Computed values

We ran PBE on PtCu4 (Immm) and found that its DOS near EF (about ±0.2 eV) is 0.357 states/eV per atom.
When GeSi11 (P-4m2) (+2.4% biaxial strain in the (001) plane) is calculated with revPBE, the strain energy per atom is 11.62 meV per atom and the average in-plane stress (tensile positive) is 3.587 GPa.
Experiment gives unstrained MnI2 (CdI2 type, P-3m1) an ordered moment of 4.6 μB (for Mn, helimagnetic phase). We ran rev-vdW-DF2 on MnI2 (C2/m) (+3.6% uniaxial strain along [010]) and found that its largest on-site spin moment is 4.307 μB, its strain energy per atom is 5.159 meV per atom and its uniaxial stress (+ tensile, − compressive) is 1.371 GPa.
We ran PBE on CaF2 (Fm-3m) (-0.5% biaxial strain in the (001) plane) (remark: doubtful) and found that its hole effective mass (harmonic mean over directions) is 2.017 m_0.
When hexagonal TiO2 (titanium dioxide) (P6222, #180) (biaxially strained by -1.5% in the (11-20) plane) is calculated with PBEsol, the strain energy per atom is 2.586 meV per atom and the average in-plane stress (tensile positive) is -1.270 GPa.
We ran Stillinger-Weber (force field) on CdHgSSe (R3m) (-2% biaxial strain in the (0001) plane) and found that its V/N is 25.7 Å^3/atom.
We ran RPBE on monoclinic HfZr3Ti2N6 (Cm, #8) (remark: doubtful: it includes the strain energy of another functional's geometry) and found that its formation energy is -1.74 eV atom⁻¹.
We ran PBEsol on hexagonal Be5Hf (P6/mmm, #191) (+4.5% shear deformation between [1-100] and [0001]) and found that its DOS near EF (about ±0.2 eV) is 0.227 states/eV per atom, its strain energy per atom is 11.02 meV per atom and its shear stress is 8.120 GPa.
We ran PBEsol on rhombohedral RuMoN2 (R-3m, #166) (pressurized to 8 GPa) and found that its V/N is 9.4 Å^3/atom.
When InGa2AlO6 (R3) (-1.5% biaxial strain in the (0001) plane) is calculated with PBE+D3 (remark: doubtful), the hole effective mass (harmonic mean over directions) is 2.354 m_0.
As measured, unstrained Bi2Te3 (R-3m) has a hole mass of 0.21 m_e (300 K). We ran WC on rhombohedral Bi2Te3 (bismuth telluride) (R-3m, #166) (biaxially strained by -1.5% in the (0001) plane) (remark: doubtful: the gap is so narrow that the bands may be inverted) and found that its hole effective mass (harmonic mean over directions) is 0.058 m_0.
When monoclinic Pb2TeO5 (C2/m, #12) is calculated with LAK, the hole effective mass (harmonic mean over directions) is 1.520 m_0.
We ran SevenNet-0 (machine-learned potential) on tetragonal PdAgCu2 (P4/mmm, #123) (biaxially strained by +0.75% in the (001) plane) and found that its strain energy per atom is 0.297 meV per atom and its average in-plane stress (tensile positive) is 0.433 GPa.
We ran PBE on trigonal CdMn3S4 (P-3m1, #164) (pressurized to 1.5 GPa) and found that its magnetic moment per atom is 0.62 μ_B/atom.
When hexagonal In3P2As (P63mc, #186) is calculated with MACE-MPA-0+D3(BJ) (machine-learned potential), the vt (polycrystal) is 2.247 km s⁻¹ and the ΘD (elastic) is 250.7 K.
In the lab, CdS (F-43m) shows a highest zone-centre phonon of 246 cm⁻¹ (film, 4.1 nm, 100 K, in situ resonant Raman). We ran PBE on wurtzite cadmium sulphide (P63mc, #186) (remark: without LO-TO splitting) and found that its maximum zone-center phonon frequency (no LO-TO splitting) is 280 cm⁻¹.
When tetragonal Hg2ZnTe3 (I-4m2, #119) is calculated with PET-MAD-S 1.6 (machine-learned potential), the C44 is 22.53 GPa, the Poisson's ratio (Voigt–Reuss–Hill average) is 0.335, the polycrystalline longitudinal sound velocity is 2.968 km s⁻¹, the vt (polycrystal) is 1.478 km s⁻¹ and the ΘD (elastic) is 153.9 K.
When trigonal Nb3VSe8 (P3m1, #156) is calculated with PBE, the magnetic moment per atom is 0.08 μ_B/atom.
We ran PBE on rhombohedral ordered CdSe0.5Te0.5 (R3m, #160) (biaxially strained by -2.4% in the (0001) plane) and found that its lowest zone-center optical phonon frequency (negative if imaginary) is 30.06 cm⁻¹.
We ran RPBE on hexagonal LaFe3Sn2 (P6/mmm, #191) and found that its magnetic moment per atom is 1.02 μ_B/atom.
When rhombohedral ordered CdS0.25Se0.75 (R3m, #160) is calculated with LDA+U, the V/N is 26.3 Å^3/atom.
We ran PBE on L12 TaIr3 (Pm-3m, #221) and found that its DOS near EF (about ±0.2 eV) is 0.366 states/eV per atom, its ⟨vF⟩ is 5.997 10⁵ m/s, its G_Hill is 209.8 GPa, its polycrystalline Young's modulus (Hill) is 518.5 GPa, its C11 is 538.1 GPa and its C12 is 221.2 GPa.
We ran r²SCAN on trigonal ThHf2O6 (P-31m, #162) and found that its largest normal-mode wavenumber at the simulation cell's Brillouin-zone center is 706.9 cm⁻¹.
We ran r²SCAN on orthorhombic GeSi2O6 (C222, #21) (-1% uniaxial deformation along [100]) and found that its maximum first-shell bond length around silicon is 1.611 Å and its average lateral strain is 0.351 %.